Simulation summary

* monoclinic La2 O7 Si2 [C2/m, monoclinic]: hybrid DFT (HSE06) volume 14.7 Å³/atom; vs lab value: La2 O7 Si2 (P-1): volume 13.17 Å³/atom (diffraction)
* monoclinic ordered Hf<sub>0.8</sub>Zr<sub>0.2</sub>S<sub>2</sub> [C2/m, monoclinic], shear strain of +1.5% between the [010] and [001] directions: GLLB-SC calculated smallest direct gap 2.043 eV
* rhombohedral C7 Nb2 Ta3 V2 [R3m, rhombohedral], +2.4% uniaxial strain parallel to [0001]: DFT (r2SCAN) volume 10.7 Å³/atom
* TiAg2Al5 [I4/mmm]: hybrid DFT (HSE06) calculated band gap 0.00 eV
* tetragonal Ba2 Ge1 Zn7 [P-4m2, tetragonal], keeping the Ba<sub>2</sub>Zn<sub>7</sub>Cd lattice: DFT (PBEsol) density of states within about 0.2 eV of the Fermi level 0.685 states/eV per atom
* orthorhombic Ni3 Sb2 [Ibam, orthorhombic]: hybrid DFT (HSE06) density of states within about 0.2 eV of the Fermi level 0.352 states/eV per atom
* trigonal S1 Se5 Sn2 Ti1 [P3m1, trigonal]: revTPSS (remark: doubtful) mean electron mass 0.65 m_e
* C6Br3F3 [C2/c]: DFT-LDA (remark: doubtful: it includes the strain energy of another functional's geometry) energy of formation -0.42 eV/atom